Simulation summary

PBEsol run on indium aluminum antimonide (In2AlSb3) in P3m1 finished: atomic volume = 33 Å^3/atom
r2SCAN run on strontium cadmium copper oxide (SrCdCu4O6) in Pmm2, ε_biax = +3.6% in the (001) plane, all other strains zero finished: lowest zone-center optical phonon frequency (negative if imaginary) = 52.75 1/cm
PET-OMat-S (machine-learned potential) run on barium lead sulfide (Ba2PbS3) in P-3m1 finished: VRH shear modulus G = 24.10 GPa, VRH-averaged elastic modulus E = 61.09 GPa, elastic constant C11 = 73.86 GPa, elastic constant C12 = 24.60 GPa, elastic constant C13 = 33.18 GPa, elastic constant C33 = 64.51 GPa
r2SCAN+D3(BJ)-ATM run on potassium gallium fluoride (K2GaF5) in P4/mmm finished: ΔH_f = -3.1 eV per atom
PET-OMAD-S (machine-learned potential) run on gallium aluminum phosphide (Ga2AlP3) in Pmm2 finished: ΔH_f = -0.5 eV per atom
r2SCAN+D3(BJ) run on Hf2ZrSnSe8 in P3m1 finished: lowest zone-center optical phonon frequency (negative if imaginary) = 14.95 1/cm
PBEsol run on La-Pd-Ni-Al compound La2Pd3NiAl2 in P3m1 (remark: without LO-TO splitting) finished: maximum zone-center phonon frequency (no LO-TO splitting) = 300 1/cm
r2SCAN+D3(BJ) run on ordered AuSeBr0.25Cl0.75 in P1 finished: atomic volume = 27 Å^3/atom
HSE06 run on Ag2ZnSnS3Se in Cm finished: calculated electronic band gap = 1.2 eV
rVV10 run on titanium tin platinum sulfide (TiSnPtS6) in R3, external pressure of 4 GPa (remark: without LO-TO splitting) finished: maximum zone-center phonon frequency (no LO-TO splitting) = 324 1/cm
LMBJ run on chalcopyrite MgSiN2 in I-42d finished: calculated minimum direct energy gap = 5.444 eV [expt.: MgSiN2 (Pna21): smallest direct gap 6.35 eV (film, optical transmittance)]
r2SCAN run on barium strontium platinum bromide (BaSrPtBr) in P21/m (remark: without LO-TO splitting) finished: maximum zone-center phonon frequency (no LO-TO splitting) = 136 1/cm
LDA run on YTlSTe in R3m finished: K_0 = 43 GPa
revTPSS run on lanthanum ruthenium rhodium boride (LaRuRh2B) in P4/mmm finished: atomic volume = 15 Å^3/atom
HSE06 run on ordered GaP0.2As0.6Sb0.2 in R3m, under uniaxial strain of +1.5% in the [11-20] direction finished: calculated minimum direct energy gap = 0.318 eV
vdW-DF-cx run on yttrium indium oxide (YInO3) in Pna21 finished: calculated minimum direct energy gap = 2.757 eV